Calculated properties

compound  symmetry  case  theory  remark  result  experiment
Ba$_3$Si$_5$  P$\bar{6}$2m  -  r²SCAN  -  basal-plane resistivity due to electron-phonon scattering at 300 K 108.0 μΩ·cm; phonon-limited resistivity along the c axis at 300 K 157.0 μΩ·cm; electron mean free path at 300 K 4.004 nm  -
CoNi$_3$Mn$_2$  P2/m  on the lattice of CoNi3Al2  vdW-DF  -  magnetic moment 1.71 μ_B/atom  -
VMoNbC$_3$  Imm2  -  HISS+SOC  -  mean density of states in a window of roughly ±0.2 eV centred on E$_F$ 0.398 states/eV per atom  -
ordered BeSiP$_{0.5}$As$_{1.5}$  C2  -  PBEsol  -  calculated band gap 0.81 eV  -
V$_4$CoAg  P4/mmm  -  r²SCAN  without LO-TO splitting  highest phonon wavenumber at q = 0 (without LO–TO splitting) 311 1/cm  -
FeSc$_3$N  Pm$\bar{3}$m  -  PBEsol  without LO-TO splitting  highest phonon wavenumber at q = 0 (without LO–TO splitting) 476 1/cm  -
In$_5$PN$_2$Sb$_2$  C2/m  -  vdW-DF-cx  -  mean density of states in a window of roughly ±0.2 eV centred on E$_F$ 0.300 states/eV per atom  -
Sr$_2$TeBr$_2$  R$\bar{3}$m  +0.75% uniaxial strain along [0001]  LDA  without LO-TO splitting  highest phonon wavenumber at q = 0 (without LO–TO splitting) 163 1/cm  -
CaInSnH  P3m1  -  r²SCAN  -  calculated minimum vertical band gap 1.192 eV  -
ordered Ti$_3$Al$_{0.5}$Ga$_{0.5}$C  Fm$\bar{3}$m  -  PET-OMAD-S (machine-learned potential)  -  polycrystalline shear wave velocity 4.238 km s⁻¹; Debye temperature from elastic wave velocities 580.5 K  -
CsMg$_4$SbBi$_2$  P4/mmm  -  LDA  -  lowest zone-center optical phonon frequency (negative if imaginary) 44.03 1/cm  -
LuSeF  P4/nmm  -  SevenNet-l3i5 (machine-learned potential)  -  volume 17.0 A^3/atom  -
YTaC$_2$  R$\bar{3}$m  -  r²SCAN  -  basal-plane resistivity due to electron-phonon scattering at 300 K 44.34 μΩ·cm; phonon-limited resistivity along the c axis at 300 K 32.65 μΩ·cm; λ 0.404; electron mean free path at 300 K 8.038 nm  -
ScTaB2  Amm2  -  optB88-vdW  -  calculated band gap 0.00 eV  -
Ta$_4$AlW$_5$  P4/mmm  +0.5% biaxial strain in the (001) plane  EAM (force field)  -  energy difference ΔE with respect to the unstrained lattice 0.824 meV atom⁻¹; average of the two in-plane principal stresses (tension taken as positive) 1.578 GPa  -
Ta$_3$Cr  Pm$\bar{3}$n  -  PBEsol+DMFT  -  largest long-lived d-shell local moment in the paramagnetic state 1.297 Bohr magnetons; instantaneous d-shell moment (maximum over sites) 2.436 Bohr magnetons; quasiparticle mass renormalization 1.793  -
PdMnO2  R-3m  -  r²SCAN  -  formation energy from the elements -1.43 eV atom⁻¹  -
GaAl$_2$BP$_4$  R3m  -  r²SCAN  -  ρ$_{calc}$ 2.931 g/cc; average nearest-neighbor distance 2.215 Å; unit-cell parameter a 3.716 Å; unit-cell edge length c 36.72 Å; average distance from the P site to its first coordination shell 2.278 Å  -
Mo$_2$MnS$_2$Se$_4$  P3m1  -  r²SCAN-L  not the ground state  magnetic moment 0.30 μ_B/atom  -
Rh2CuSn  I4/mmm  -  PBEsol  -  volume 14.4 A^3/atom  Rh2CuSn (Fm-3m): volume 14.51 Å³/atom (diffraction)
ZnRuGa  Pmmm  on the lattice of MgRuGa  SOGGA  without LO-TO splitting  highest phonon wavenumber at q = 0 (without LO–TO splitting) 306 1/cm  -
NaScS$_2$  R3m  -  PBEsol  -  compression modulus 55 GPa  -
Co$_2$AlGe$_2$  P$\bar{3}$m1  +2% biaxial strain in the (0001) plane, other dimensions held  PBEsol  without LO-TO splitting  highest phonon wavenumber at q = 0 (without LO–TO splitting) 329 1/cm  -
MgCd2S2Te  P3m1  at 3 GPa  evGW@r²SCAN  -  calculated band gap 1.40 eV  -
hexagonal WC  -  +6.75% shear strain between [0001] and [11-20]  HSE06  without LO-TO splitting  highest phonon wavenumber at q = 0 (without LO–TO splitting) 706 1/cm  -
Cd3Zn3S4Te2  P3m1  -  OFR2  -  volume 24.8 A^3/atom  -
Sr$_2$CuO$_2$Cl  R$\bar{3}$m  -  TASK  -  m$_e$* 1.21 m_e  -
Sn$_2$AsS  R$\bar{3}$m  -3.6% uniaxial strain along [11-20], other dimensions held  PET-OMat-S (machine-learned potential)  -  lowest zone-center optical phonon frequency (negative if imaginary) 32.48 1/cm  -
Y$_2$Se$_3$  P$\bar{3}$m1  -  PBEsol  -  ρ$_{calc}$ 5.354 g/cc; average nearest-neighbor distance 2.820 Å; unit-cell parameter a 4.456 Å; unit-cell edge length c 7.478 Å; average distance from the Se site to its first coordination shell 2.942 Å  Y2Se3 (Fddd): density 5.13 g/cm³
SrPb2S3  P-3m1  -  HSE06  -  calculated minimum vertical band gap 1.787 eV  -
ordered WGe$_{0.25}$Si$_{1.75}$  Pmm2  -  SevenNet-l3i5 (machine-learned potential)  -  compression modulus 218 GPa  -
TaNb2TiN4  P3m1  on the lattice of TaNb2VN4  r²SCAN  -  mean density of states in a window of roughly ±0.2 eV centred on E$_F$ 0.312 states/eV per atom  -